Computed values

Mn5Fe4Rh (space group P4/mmm) by optPBE-vdW → DOS near EF (about ±0.2 eV) 1.163 states/eV per atom, spin polarisation in the vicinity of the Fermi level 59.06 %, maximum local spin moment 2.781 μB
Li3In2 (space group R-3m), +1% biaxial strain in the (0001) plane, other dimensions held by DFT (PBEsol) → DOS near EF (about ±0.2 eV) 0.213 states/eV per atom, strain-induced change in total energy 0.838 meV/atom, mean in-plane normal stress in the tension-positive convention 1.002 GPa
TaCoPd6 intermetallic (space group P-6m2, no. 187) by r2SCAN meta-GGA (remark: doubtful: the run may have ended in a false, metastable or unconverged electronic or spin state) → DOS near EF (about ±0.2 eV) 0.556 states/eV per atom, spin polarisation in the vicinity of the Fermi level -46.59 %
NbRuCoIr intermetallic (space group F-43m, no. 216) by HSE06 hybrid DFT → DOS near EF (about ±0.2 eV) 0.614 states/eV per atom, spin polarisation in the vicinity of the Fermi level 11.25 %, maximum local spin moment 1.916 μB
FeAu intermetallic (space group P4/mmm, no. 123) by GAM → DOS near EF (about ±0.2 eV) 0.964 states/eV per atom, spin polarisation in the vicinity of the Fermi level -71.15 %, maximum local spin moment 3.151 μB; vs measured: FeAu (P4/mmm): ordered moment 2.5 μB (film, for Fe)
ZnSnS (space group P3m1), on the lattice of HgSnS by TASK → DOS near EF (about ±0.2 eV) 0.320 states/eV per atom, Fermi velocity averaged over the Fermi surface 5.732 10⁵ m/s
ZrCo5 (space group P6/mmm) by PBEsol+SOC → DOS near EF (about ±0.2 eV) 1.517 states/eV per atom, maximum local spin moment 1.410 μB, largest single-atom μ_orb (magnitude) 0.084 μB, ΔE (vs. F-43m phase) 20.77 meV/atom
nickel digermanide (NiGe2) (space group C2/m, no. 12), +3% strain applied along the [100] axis by vdW-DF-C09 → DOS near EF (about ±0.2 eV) 0.350 states/eV per atom